AcBr3 (P63/m): theory against experiment

### Lattice constant a
| source | value | notes |
|---|---|---|
| r2SCAN | 8.187 Å | calculated |
| lab | 8.07 Å | Y(OH)3 type |

### Density
| source | value | notes |
|---|---|---|
| r2SCAN+rVV10 | 5.82 g/cm³ | calculated |
| r2SCAN | 5.66 g/cm³ | calculated |
| lab | 5.85 g/cm³ | 298 K |

### Volume
| source | value | notes |
|---|---|---|
| PBEsol | 32.61 Å³/atom | calculated |
| r2SCAN+D4 | 33.34 Å³/atom | calculated |
| r2SCAN | 34.24 Å³/atom | calculated |
| PET-OMat-S (machine-learned potential) | 34.65 Å³/atom | calculated |
| r2SCAN+rVV10 | 33.28 Å³/atom | calculated |
| lab | 33.06 Å³/atom | diffraction |

### Lattice constant c
| source | value | notes |
|---|---|---|
| r2SCAN | 4.723 Å | calculated |
| lab | 4.69 Å | Y(OH)3 type |